Computed values

When WP (Pnma) is measured, the volume is 14.39 Å³/atom (diffraction). PET-OMat-S (machine-learned potential) gives WP (P63mc) a volume of 16.2 Å³ per atom. DFT-PBEsol gives Zn$_{7}$S$_{4}$Se$_{3}$ (R3m) (R3m order with 43% unlike pairs) a volume of 20.6 Å³ per atom. DFT-PBE predicts that IrCuAl (C2/m) (at 2 GPa) has a volume of 13.4 Å³ per atom. MACE-MPA-0 (machine-learned potential) predicts that GaB$_{2}$N$_{2}$P (P3m1) (at 16 GPa) has a volume of 9.0 Å³ per atom. PET-OMat-S (machine-learned potential) predicts that MnNiGaSn (F$\bar{4}$3m) has a volume of 16.2 Å³ per atom. Measurements on BaGeF6 (R-3m) find a volume of 13.63 Å³/atom (diffraction). WC gives barium hexafluorogermanate (R$\bar{3}$m) a volume of 13.8 Å³ per atom. As measured, ZrN (Fm-3m) has a volume of 11.99 Å³/atom (diffraction). DFT-PBE predicts that rock-salt zirconium nitride (Fm$\bar{3}$m) has a volume of 12.2 Å³ per atom. PBE+D3(BJ) predicts that MoReTe$_{4}$ (P$\bar{6}$m2) has a volume of 24.2 Å³ per atom. PET-OMAD-S+D3(BJ) (machine-learned potential) predicts that SrCaO$_{2}$ (P$\bar{6}$m2) (+2% uniaxial strain along [1-100]) has a volume of 14.7 Å³ per atom. DFT-PBEsol predicts that HfVO$_{4}$ (Pc) (-1% biaxial strain in the (001) plane) has a volume of 10.3 Å³ per atom. PET-OMat-S (machine-learned potential) gives ReW$_2$S$_6$O$_3$ (Cmmm) a volume of 22.8 Å³ per atom. PET-OMat-S (machine-learned potential) predicts that Mn2STe (Pm) (+1.5% uniaxial strain along [100]) (remark: doubtful: it relaxed to a cell whose proportions differ from the given one's by over 8%) has a volume of 26.5 Å³ per atom. As measured, TaSi2 (P6222) has a volume of 14.47 Å³/atom (diffraction). DFT-PBEsol gives C40 tantalum disilicide a volume of 14.3 Å³ per atom. In experiments on unstrained SiO2 (P213), the volume is 15.29 Å³/atom (diffraction). BKS (force field) predicts that silica (P2$_{1}$3) (-2.4% uniaxial strain along [110]) has a volume of 13.7 Å³ per atom. In experiments on NbN (Fm-3m), the volume is 10.50 Å³/atom (diffraction). DFT-PBE gives niobium nitride (Fm$\bar{3}$m) a volume of 11.0 Å³ per atom. As measured, Lu (P63/mmc) has a volume of 29.69 Å³/atom (diffraction). DFT (LDA) gives hcp lutetium a volume of 26.1 Å³ per atom. DFT (LDA) gives WMoSe4 (P-6m2) a volume of 19.4 Å³ per atom. DFT-r2SCAN predicts that In$_{6}$AlGaTe$_{8}$ (Amm2) has a volume of 32.9 Å³ per atom. DFT-r2SCAN predicts that YCoGa5 (P4/mmm) (at 3 GPa) has a volume of 16.4 Å³ per atom. PET-OMAD-S (machine-learned potential) gives In$_{2}$GaP$_{3}$ (Cm) (-0.5% biaxial strain in the (001) plane) a volume of 23.4 Å³ per atom. When TiO2 (P42/mnm) is measured, the volume is 10.41 Å³/atom (diffraction). DFT (LDA) gives titanium dioxide (P4$_{2}$/nmc) a volume of 9.3 Å³ per atom. DFT-PBE gives Pb$_{3}$Si$_{3}$N$_{8}$ (Pm) a volume of 14.3 Å³ per atom. PET-OMat-S (machine-learned potential) predicts that CoRuSi$_{2}$Ge$_{2}$ (R$\bar{3}$m) has a volume of 15.1 Å³ per atom. PET-OMat-S (machine-learned potential) predicts that L11 PtCu has a volume of 13.9 Å³ per atom.